DFT results

Q: What does r2SCAN+rVV10 give for hexagonal SnMoSeTe₃ [P6̄m2]?
A: The density is 6.884 g cm⁻³, the ⟨d_NN⟩ is 2.812 Å, the a-axis lattice constant is 3.658 Å, the c-axis lattice parameter is 28.16 Å and the mean bond length between the Sn site and its 6 nearest neighbours is 2.876 Å.

Task: estimate the GGA-PBEsol result for cubic CeLi₂In [Fm3̄m].
Answer: ΔH_f -0.2 eV per atom

Q: What does r²SCAN give for orthorhombic Sn₂Pb₂SeTe₃ [Cmmm] (1 GPa)?
A: The a-axis lattice constant is 8.953 Å, the lattice parameter b is 12.63 Å, the c-axis lattice parameter is 4.481 Å, the density is 7.301 g cm⁻³, the ⟨d_NN⟩ is 3.121 Å and the minimum first-shell distance around Sn is 3.105 Å.

Task: estimate the SevenNet-l3i5+D3(BJ) (machine-learned potential) result for monoclinic CsTaAs₂O₈ [C2/m].
Answer: ΔH_f -1.8 eV per atom

Q: What does PET-OMAD-S (machine-learned potential) give for CdIn2SiO6 [R3] (+3% uniaxial strain along [0001])?
A: The strain energy per atom is 6.362 meV per atom and the σ (uniaxial, tension positive) is 5.998 GPa.

Q: What does DFT-LDA give for rhombohedral Hf₂AlN [R3̄m] (remark: doubtful: it includes the strain energy of another functional's geometry)?
A: The ΔH_f is -1.4 eV per atom.

Task: estimate the HSE result for tetragonal CdZnGeSe₄ [I4̄] ((001) plane strained biaxially by -4.5%).
Answer: out-of-plane strain normal to (001) 4.688 %

Q: What does HSE give for tetragonal Ag₂CuAl [P4/mmm] (remark: doubtful: it relaxed to a cell whose proportions differ from the given one's by over 8%)?
A: The elastic stiffness constant C44 is 70.36 GPa.

Task: estimate the PBE+U result for cubic Eu₂LuTaO₆ [Fm3̄m].
Answer: ΔH_f -3.6 eV per atom

Task: estimate the GGA-PBEsol result for orthorhombic Sn [Cmcm].
Answer: volume per atom 27 A^3/atom
In the lab, Sn (I41/amd) shows a volume of 27.06 Å³/atom (298 K, diffraction).

Q: What does rVV10 give for triclinic MnC₁₈N₅H₁₆O₄ [P1̄] (+1.5% uniaxial strain parallel to [001]) (remark: doubtful: the cell isn't fully relaxed)?
A: The lowest zone-centre optic mode frequency (negative when imaginary) is 31.42 cm^-1.

Task: estimate the DFT-LDA result for ZrMn6GaGe5 [P-6m2].
Answer: calculated energy gap 0.0 eV